Formula	Symmetry	Theory	Remark	net spin moment [μB per atom]	experiment
W2Ge	I4/mcm	r²SCAN	-	0.00	-
Ba4As3	I-43d	r2SCAN+rVV10	-	0.05	-
Hf3Ti	R3m	r²SCAN	-	0.00	-
Ba3Ni2O4(PO4)2	C2/m	r2SCAN+U	-	0.00	-
Lu3FeO6	Amm2	r²SCAN	-	0.00	-
BaFe2O3	Immm	r2SCAN+U	-	0.00	-
LuBi(BO3)2	P21/m	r²SCAN	-	0.00	-
Ca4Gd3I17	Cm	r²SCAN	the magnetic order is undecided	0.88	-
GdPt3B2	P6/mmm	r²SCAN	-	1.25	-
LaGaN2	I-42d	r2SCANh	-	0.00	-
AcI3	P63/m	r²SCAN	-	0.00	-
SmPd2As2	I4/mmm	r²SCAN	4f moments left out	0.00	-
MnCoRuSi	F-43m	r²SCAN	-	1.01	MnCoRuSi (alloy, Fm-3m): saturation moment per atom = 0.98 μB (3 K, vibrating sample magnetometry)
Cr2Mo2N5	I4/mmm	r²SCAN	-	0.00	-
Ba2CrF6	P-1	PBEsol	-	0.00	-
KMn5O10	P-1	r2SCAN+U	-	0.62	-
BaF2	Cmcm	PBE	-	0.00	-
(P4H4)(NH3)4	I-4	r2SCAN+D4	-	0.00	-
Mn3Rh4Bi	Im-3m	r2SCAN+rVV10	-	1.77	-
Mg3W2B10	P6/mmm	PBE	-	0.00	-
GdRh3B2	P6/mmm	r²SCAN	-	1.22	saturation moment per atom = 1.283 μB
GdYPt2In	P42/mnm	r²SCAN	-	1.45	-
Cs2LiVO4	F-43m	PBE	-	0.00	-
NaBeBO3	P-1	r²SCAN	-	0.00	-